First-principles data

## ZnGeCS (Pmm2)
DFT (PBEsol) results
remark: without LO-TO splitting
highest zone-center phonon frequency: 720 cm⁻¹

## MnFePdCo (P4mm)
RPBE results
net magnetic moment: 2.2 μB per atom

## CdSnO3 (R32)
PBE+D3 results
mean electron effective mass: 0.15 electron masses

## rock-salt TiC (Fm-3m)
RPBE results
volume: 10 Å³ per atom
experiment: volume = 10.13 Å³/atom (diffraction)

## InS, sheet
HSE06@PBE results
ionization potential: 6.9 eV

## MgGeV2O8 (Amm2)
DFT (LDA) results
computed band gap: 0.7 eV

## SnGe7Pb4 (P3m1)
PET-MAD-S 1.6 (machine-learned potential) results
remark: without LO-TO splitting
highest zone-center phonon frequency: 256 cm⁻¹

## HfSiC2 (R3m)
DFT (PBE) results
remark: doubtful
hole mass (harmonic mean over directions): 1.296 m_e

## NbWCo6 (P-6m2)
DFT (PBE) results
formation energy: -0.1 eV per atom

## Li6MoO6 (R-3)
DFT (r2SCAN) results
volume: 10 Å³ per atom

## CuGaW2O8 (P2), +3% biaxial strain in the (001) plane, other dimensions held
DFT (PBEsol) results
remark: doubtful
energy relative to the unstrained cell: 19.73 meV/atom

## ZrTaC2 (Pmm2), -2.25% biaxial strain in the (001) plane
LAK results
density of states within about 0.4 eV of the Fermi level: 0.244 states/eV per atom

## SnSi2O6 (C222), on the lattice of TiSi2O6
DFT (PBE) results
lowest optical phonon at the zone centre (negative if imaginary): -115.0 cm⁻¹
mean electronic relative permittivity: 2.577

## MnBi (P63/mmc), no spin
DFT (PBE) results
volume: 20 Å³ per atom
experiment: MnBi (P63/mmc): volume = 24.50 Å³/atom (diffraction)

## HfBr2, 2D sheet
DFT (r2SCAN) results
remark: doubtful
hole mass (harmonic mean over directions): 0.767 m_e

## Ca6MgTl (R-3m), +1.5% biaxial strain in the (0001) plane
DFT (PBEsol) results
volume: 34 Å³ per atom

## Sn2SSe (R-3m)
hybrid DFT (HSE06) results
remark: doubtful: the step to a band edge, which was taken from another method's bands, may not hold here
computed band gap: 0.0 eV

## TlCuAl2O4 (P-6m2)
WC results
remark: doubtful: it includes the strain energy of another functional's geometry
formation energy: -2.0 eV per atom

## BaSrZrPbO6 (Pmm2)
DFT (PBE) results
volume: 15 Å³ per atom

## Cd6TeS3Se2 (Cm)
r²SCAN+D4 results
mean electron effective mass: 0.12 electron masses

## SrPbSc4O8 (Amm2)
DFT (PBE) results
volume: 13 Å³ per atom

## TaNbP2 (Pmc21)
DFT (PBE) results
formation energy: -0.2 eV per atom

## AgCu2Sn (P3m1)
DFT (PBEsol) results
volume: 16 Å³ per atom

## Ge3Si3N8 (Pm), -3% biaxial strain in the (001) plane
DFT (PBEsol) results
computed smallest direct gap: 3.412 eV